crystal & space group & system & observed & method & result \\
\hline
KNiRhCl6 & P-31m & - & - & PBEsol+SOC & net moment 0.2 μB/atom \\
A15-type GeV$_{3}$ & - & - & volume = 13.65 Å³/atom (diffraction) & HISS & volume 13 Å³/atom \\
CaO$_{6}$PbSe & P312, #149 & - & - & SevenNet-l3i5 (machine-learned potential) & elastic constant C44 32.08 GPa; Poisson's ratio (Hill average) 0.311; longitudinal speed of sound in a polycrystal 5.000 km/s; transverse speed of sound in a polycrystal 2.618 km/s; elastic Debye temperature 362.7 K \\
Ba$_{2}$CuIrO$_{6}$ & I4/m, #87 & +2% (100) biaxial strain & - & MACE-MPA-0 (machine-learned potential) & energy relative to the unstrained cell 4.818 meV/atom; mean in-plane stress, positive in tension 2.656 GPa \\
Ni$_{2}$ReRh$_{5}$ & I4/mmm, #139 & - & - & mBEEF & net moment 0.2 μB/atom \\
Bi$_{2}$Ge$_{2}$Se$_{5}$ & - & free-standing 2D crystal, biaxially strained in plane by +1% & - & DFT (r2SCAN) & electron affinity 4.9 eV \\
C$_{54}$H$_{58}$Sn$_{2}$ & P-1, #2 & - & - & PET-OMAD-S+D3(BJ) (machine-learned potential) & volume 9 Å³/atom \\
NaLi2WF6 & R-3 & - & - & SevenNet-l3i5 (machine-learned potential) & shear modulus (Hill average) 14.05 GPa; Young's modulus (Hill average) 37.74 GPa; elastic constant C11 57.58 GPa; elastic constant C12 19.80 GPa; elastic constant C13 34.24 GPa; elastic constant C33 85.10 GPa \\